DFT results

formula & symmetry & case & observed & functional & remark & result \\
\hline
Cs2NaSb3 & C2, no. 5 & - & - & r²SCAN & - & volume 43.4 Å³/atom \\
Cu2SiS3 & Imm2, no. 44 & - & - & r²SCAN+rVV10 & - & magnetic moment 0.00 μB/atom \\
potassium hexaiodorhenate(IV) & P2_1/c, no. 14 & - & K2ReI6 (Pc): volume 38.75 Å³/atom (295 K, diffraction) & r²SCAN & - & volume 40.6 Å³/atom \\
LiMn3Te4 & P-3m1 & - & - & r²SCAN & - & magnetic moment 0.52 μB/atom \\
AcIn3 & Pm-3m & - & - & r²SCAN & - & formation energy -0.49 eV/atom \\
RbGa3S5 & I2_12_12_1, no. 24 & - & - & r²SCAN & the crystal is unstable & energy given off on taking up O2 4.22 eV per molecule \\
CuFeSeS & P2, no. 3 & - & - & r²SCAN & - & magnetic moment 0.00 μB/atom \\
HoOs2Si2 & I4/mmm, no. 139 & - & - & PBE & 4f moments left out & magnetic moment 0.00 μB/atom \\
PaBC & I4_1/amd, no. 141 & - & - & r²SCAN & - & density 10.97 g/cm³; energy above competing phases 21 meV/atom; cohesive energy 7.42 eV/atom; states at Fermi level 0.31 per eV per atom \\
Na2LiCuTe2 & P-4m2, no. 115 & - & - & r²SCAN & - & magnetic moment 0.00 μB/atom \\
CoVO4 & P4/nmm & - & - & r²SCAN & - & density 4.47 g/cm³; energy above competing phases 168 meV/atom; cohesive energy 5.28 eV/atom \\
Mn2FeCrO6 & R3, no. 146 & transition: Curie & - & r²SCAN linear response, mean field & - & mean-field Curie temperature by linear response 819 K \\
UPSe & P4/nmm, no. 129 & - & volume 21.30 Å³/atom (diffraction) & r²SCAN & - & volume 21.6 Å³/atom \\
LiVO2 & Cmc2_1, no. 36 & - & - & r²SCAN+U & - & formation energy -2.44 eV/atom \\
ordered GdGa0.5Al1.5 & R-3m, no. 166 & - & - & r²SCAN & - & magnetic moment 2.52 μB/atom \\
Ba6Mn2PdTe3O18 & P-3m1, no. 164 & - & - & r²SCAN+U & - & largest atomic moment 4.20 μB; magnetisation 0.00 T \\
cesium tin triiodide & Pnma, no. 62 & - & - & r²SCAN & - & electronic permittivity by r2SCAN 6.62 \\
TaSeS & R3m, no. 160 & - & - & r²SCAN & - & formation energy -1.07 eV/atom \\
AgAsS2 & Cc, no. 9 & - & AgAsS2 (phase not stated): smallest direct gap 2.14 eV (293 K, photoconductivity spectral maximum) & r²SCAN & - & computed least direct gap 1.50 eV \\
Mg3Mn2VO6 & C2, no. 5 & - & - & r²SCAN+U & - & magnetic moment 0.58 μB/atom \\
CsBaCl3 & Pnma, no. 62 & - & - & HSE06 & - & computed least direct gap 6.72 eV \\
tungsten(III) chloride & C2/m, no. 12 & - & - & r²SCAN+U+rVV10 & - & density 5.00 g/cm³ \\
Li5BiO4 & C2, no. 5 & - & - & r²SCAN & - & volume 10.2 Å³/atom \\
Cs3Cu8Se6 & C2/m, no. 12 & - & - & PBE & - & magnetic moment 0.00 μB/atom \\